Computed values

Calculations on NaScF₄ (space group I4₁/a, #88) with r²SCAN yield a formation energy per atom of -3.82 eV per atom.

Calculations on CsICl (space group I4/mmm, #139) with r²SCAN yield a density of 3.54 g/cm^3, an energy above the convex hull of competing phases of -7 meV per atom and a cohesive energy Ec of 2.60 eV per atom.

Measurements on Ca2BeSi2O7 (P-421m) find a density of 3.03 g/cm³ (gugiaite). Calculations on gugiaite (Ca₂BeSi₂O₇) with r²SCAN yield a density of 3.12 g/cm^3, an energy above the convex hull of competing phases of -11 meV per atom and a cohesive energy Ec of 6.34 eV per atom.

Experimentally, SiCl2 (C2/c) has a volume of 30.35 Å³/atom (293 K, diffraction). Calculations on SiCl₂ (space group Pnma, #62) with r²SCAN+rVV10 yield a cell volume per atom of 27.2 A^3/atom.

With GGA-PBE, we obtain for UPdSi (space group Pnma, #62) a cell volume per atom of 18.6 A^3/atom.

With r²SCAN, we obtain for V2Mn3Fe4Al3 (space group P-3m1) a site magnetic moment (max.) of 3.17 μ_B, a μ_0M_s of 0.00 T, a Fermi-level spin polarization magnitude of 0.0 % and a ferromagnetic stabilization energy relative to the lowest competing magnetic order of -188 meV per magnetic atom.

Calculations on InHf2SbO8 (space group P2) with r²SCANh yield a calculated bandgap energy of 4.83 eV.

Calculations on ScPtCd2 (space group Cmcm) with r²SCAN yield a formation energy per atom of -0.61 eV per atom.

With r²SCAN, we obtain for A15 Ta₃Pt a net spin moment of 0.00 μB/atom.

Calculations on Li₂MgF₄ (space group C2/m, #12) with r²SCAN+U yield a calculated minimum direct band gap of 8.54 eV.

Calculations on K₃Fe₈F₂₄ (space group Cmmm, #65) with r²SCAN+U+rVV10 yield a calculated bandgap energy of 0.00 eV.

Calculations on Mn2Fe3Ti3O12 (space group P1) with r²SCAN+U yield a formation energy per atom of -2.47 eV per atom.

With r²SCAN+U, we obtain for Cr2Ta4O13 (space group C2/m) a density of 6.95 g/cm^3 and an energy above the convex hull of competing phases of 22 meV per atom.

Calculations on Ba₂FeTiO₆ (space group R3̄m, #166) with r²SCAN yield a calculated minimum direct band gap of 1.37 eV.

Experiment gives BiNiO3 (P-1) an ordered moment of 1.76 μB (for Ni, 5 K, neutron powder diffraction). Calculations on orthorhombic BiNiO₃ with r²SCAN yield a site magnetic moment (max.) of 0.99 μ_B, a μ_0M_s of 0.21 T, a Fermi-level spin polarization magnitude of 80 % and a ferromagnetic stabilization energy relative to the lowest competing magnetic order of 19 meV per magnetic atom.

Calculations on Gd₂Pt₁₇ (space group R3̄m, #166) with GGA-PBE yield a net spin moment of 0.73 μB/atom.

With r²SCAN, we obtain for Li6PdBr6Cl2 (space group I4/mmm) a cell volume per atom of 21.3 A^3/atom.

With GGA-PBE, we obtain for SmRuSi (space group P4/nmm, #129) a formation energy per atom of -0.78 eV per atom.

Calculations on Na₆Sb₇S₁₃ (space group R3̄, #148) with r²SCAN+rVV10 yield a formation energy per atom of -0.70 eV per atom.

Calculations on NaAsSeS (space group Pm, #6) with rev-vdW-DF2 yield a formation energy per atom of -0.61 eV per atom.

With HSEsol, we obtain for LiTlMgTe₂ (space group I4̄m2, #119) a net spin moment of 0.00 μB/atom.

Calculations on Cs₃As (space group P6₃cm, #185) with r²SCAN+rVV10 yield a calculated bandgap energy of 0.39 eV.

With a study of an altermagnet's splitting in HSE06 (with r²SCAN+rVV10's k-mesh correction), we obtain for FeNb₂S₄ (space group Pc, #7) (remark: from a coarse k-mesh) a HSE06 mean altermagnetic band splitting of 0.017 eV.

Calculations on Mg(ClO₃)₂·2H₂O (space group P2₁/c, #14) with r²SCAN+rVV10 yield a cell volume per atom of 10.7 A^3/atom.